Calculated properties

At the HSE level, Bi substituting for Si in Ti2CSi (P63/mmc) (1 in 8) shows a density of states within about 0.4 eV of the Fermi level of 0.317 states/eV per atom.

According to vdW-DF2, Cu substituting for Pd in CaPd2NiGa4 (R-3m) (1 in 8) has a density of states within about 0.4 eV of the Fermi level of 0.382 states/eV per atom.

At the GGA-PBEsol level, the Cu(Ni) defect in titanium nickel antimonide TiNiSb (F4̄3m) (1 in 8) shows a density of states within about 0.4 eV of the Fermi level of 1.249 states/eV per atom.

According to r2SCAN-L, the scandium manganese phosphide ScMn₄P₂ (P4₂/mnm) has a density of states within about 0.4 eV of the Fermi level of 0.872 states/eV per atom.

At the HSE level, the V(Mg)[0] defect (next to 6 Mg and 8 Rh) in Mg-Ti-Rh compound Mg₃TiRh₄ (R3̄m) (32-atom cell) shows a density of states within about 0.4 eV of the Fermi level of 0.349 states/eV per atom.

According to vdW-DF-C09, TiIrSi (Pnma) has a density of states within about 0.4 eV of the Fermi level of 0.643 states/eV per atom.

At the GGA-PBEsol level, the yttrium indium nitride YIn₃N₄ (Pm3̄m) shows a density of states within about 0.4 eV of the Fermi level of 0.225 states/eV per atom.

At the r²SCAN level, the Y-Au-Ga compound YAu₃Ga₂ (P1̄) shows a density of states within about 0.4 eV of the Fermi level of 0.324 states/eV per atom.

At the r2SCAN+rVV10 level, awaruite (FeNi₃) shows a density of states within about 0.4 eV of the Fermi level of 0.601 states/eV per atom, a spin polarisation near the Fermi level of -56.72 % and a largest spin moment on one atom of 3.197 μB. In experiments on FeNi3 (Pm-3m), the ordered moment is 2.97 μB (for Fe, neutron diffraction).

According to LDA, Ca2Al3Si4 (P21) has a density of states within about 0.4 eV of the Fermi level of 0.367 states/eV per atom.

At the r²SCAN level, the V(Rh)[0] defect (site 3 of 3) in lanthanum rhodium aluminum germanide La₂Rh₄AlGe₃ (P4̄m2) (30-atom cell) shows a density of states within about 0.4 eV of the Fermi level of 0.571 states/eV per atom.

At the GGA-PBEsol level, the Ni(Zn) defect (site 3 of 3) in magnesium lanthanum zinc silicide MgLa₂Zn₄Si₃ (P4̄m2) (6.25% Ni) shows a density of states within about 0.4 eV of the Fermi level of 0.298 states/eV per atom.